[PET-OMat-S (machine-learned potential)] monoclinic LuScPBi (space group P21/m, no. 11), m/n superlattice, m = 2, n = 2: shear modulus (Hill average) = 22.63 GPa, Young's modulus (Hill average) = 61.33 GPa, Poisson's ratio (Hill average) = 0.355, longitudinal speed of sound in a polycrystal = 3.549 km/s, transverse speed of sound in a polycrystal = 1.683 km/s, elastic Debye temperature = 195.7 K
[hybrid DFT (HSE06)] BP (boron phosphide), atomically thin sheet, parallel-stacked bilayer, B on top of B: calculated band gap = 0.77 eV
[GFN1-xTB (tight binding)] trigonal ordered AlAs0.5P0.5 (space group P3m1, no. 156), m/n superlattice, m = 1, n = 1: volume = 21.4 Å³/atom
[HSE06+D3(BJ)] tetragonal GaAlLa2O6 (space group P4/mmm, no. 123), m/n superlattice, m = 2, n = 2: calculated band gap = 4.84 eV
[DFT-LDA] trigonal VMoS2TeSe (space group P3m1, no. 156), m/n superlattice, m = 2, n = 2: net moment = 0.06 μB/atom
[DFT (r2SCAN)] SnSe2 (tin diselenide), atomically thin sheet, parallel-stacked bilayer, Se on top of Se: electron affinity = 5.26 eV
[optB88-vdW] MoTe2 (molybdenum ditelluride), atomically thin sheet (remark: doubtful: it includes the strain energy of another functional's geometry): energy of formation = -0.16 eV/atom
[r2SCAN+rVV10] PtSSe, atomically thin sheet, bilayer, parallel stacking, Se over S (remark: doubtful): electron affinity = 5.51 eV
[DFT (PBEsol)] GaBP2O8 (space group P-4), 1 + 1 superlattice: bulk modulus = 39 GPa
[DFT-LDA] Sb2Se2Te, sheet (remark: doubtful): electron affinity = 4.51 eV
[rev-vdW-DF2] trigonal Nb2SSeTe2 (space group P3m1, no. 156): calculated band gap = 0.00 eV
[DFT (r2SCAN)] tetragonal ordered NiGa0.5Al0.5 (space group P4/mmm, no. 123): density of states within about 0.4 eV of the Fermi level = 0.433 states/eV per atom
[r2SCAN+D3(BJ)] monoclinic AlGaIn2Sb2As2 (space group Pm, no. 6), m/n superlattice, m = 1, n = 1 (remark: doubtful: it includes the strain energy of another functional's geometry): energy of formation = -0.27 eV/atom
[hybrid DFT (HSE06)] tetragonal Sr2Ba2TeSe3 (space group P4/mmm, no. 123), m/n superlattice, m = 1, n = 1: calculated band gap = 2.77 eV
[DFT (PBE)] tetragonal ordered MgTe0.5Se0.5 (space group P4/nmm, no. 129), m/n superlattice, m = 2, n = 2: hole mass (harmonic mean over directions) = 0.503 m_e, shear modulus (Hill average) = 33.49 GPa, Young's modulus (Hill average) = 82.22 GPa, Poisson's ratio (Hill average) = 0.228, longitudinal speed of sound in a polycrystal = 4.628 km/s, transverse speed of sound in a polycrystal = 2.748 km/s
[DFT (PBE)] tetragonal PbHgCs2F6 (space group P4/mmm, no. 123), m/n superlattice, m = 1, n = 1: mean electron mass = 0.51 m_e
[DFT (PBEsol)] rock-salt AgCl (space group Fm-3m): volume = 20.2 Å³/atom; vs experiment: volume 21.33 Å³/atom (diffraction)
[PET-OMat-S (machine-learned potential)] V3Mn3Pb2 (space group P-6m2): volume = 15.1 Å³/atom
[optB88-vdW] TaS2 (tantalum disulfide), atomically thin sheet, 2L, θ = 0°, S-over-hollow registry: density of states within about 0.2 eV of the Fermi level = 0.795 states/eV per atom, binding energy of the two layers = 0.483 J/m²
[DFT (PBE)] trigonal LaYO3 (lanthanum yttrium oxide) (space group P-3m1, no. 164), m/n superlattice, m = 2, n = 2: volume = 15.2 Å³/atom
[DFT (r2SCAN)] SnS2 (tin disulfide), atomically thin sheet (remark: doubtful: it includes the strain energy of another functional's geometry): energy of formation = -0.48 eV/atom
[DFT (PBEsol)] body-centered cubic molybdenum: density of states within about 0.4 eV of the Fermi level = 0.649 states/eV per atom, Drude plasma energy (mean over directions) = 8.844 eV, resistivity times mean free path, ρλ (mean over directions) = 5.843 10⁻¹⁶ Ω m²; vs experiment: plasma energy 7.5 eV; Mo (Im-3m): product of resistivity and mean free path 7.7 10⁻¹⁶ Ω m² (film, 295 K, by Fuchs' model, Fuchs-Sondheimer fit of resistivity against thickness)
[DFT-LDA] cubic Zn3LiNaTe4 (space group F-43m, no. 216), m/n superlattice, m = 2, n = 2: hole mass (harmonic mean over directions) = 0.248 m_e
[DFT (PBE)] orthorhombic ordered Ta0.5Nb0.5P (space group Imm2, no. 44): volume = 16.0 Å³/atom
[DFT (PBE)] tetragonal ordered Hf0.5Ti0.5O2 (space group I-4m2, no. 119), m/n superlattice, m = 1, n = 1: highest zone-centre vibration of the computed cell = 660.5 cm⁻¹
[DFT (PBE)] rock-salt SrS (space group Fm-3m): density = 3.569 g/cm³, mean distance to the nearest neighbour = 3.031 Å, lattice constant a = 6.062 Å, mean distance from S to its 6 nearest neighbours = 3.031 Å; vs experiment: density 3.643 g/cm³, a = 6.008 Å (NaCl type)
[r2SCAN+D3(BJ)] HgPbTe2, atomically thin sheet: ionization energy = 5.43 eV
[DFT (r2SCAN)] TaNb5C3N3 (space group P-62m), 2 + 2 superlattice: density = 9.167 g/cm³, mean distance to the nearest neighbour = 2.192 Å, lattice constant a = 5.255 Å, lattice constant c = 10.96 Å, mean distance from N to its 6 nearest neighbours = 2.241 Å, mean distance from C to its 6 nearest neighbours = 2.207 Å
[DFT (PBE)] tetragonal Zn2MgCdS4 (space group P-42m, no. 111): mean electron mass = 0.18 m_e
[PET-OMAD-S (machine-learned potential)] Na2BiSbS3Se (space group Imm2), 1 + 1 superlattice: volume = 23.1 Å³/atom
[SevenNet-l3i5 (machine-learned potential)] tetragonal WMoGe2Si2 (space group P4mm, no. 99), m/n superlattice, m = 2, n = 2: energy of formation = -0.23 eV/atom
[revPBE] monoclinic Sn2WZrSe4S4 (space group P2, no. 3), m/n superlattice, m = 2, n = 2: calculated band gap = 0.00 eV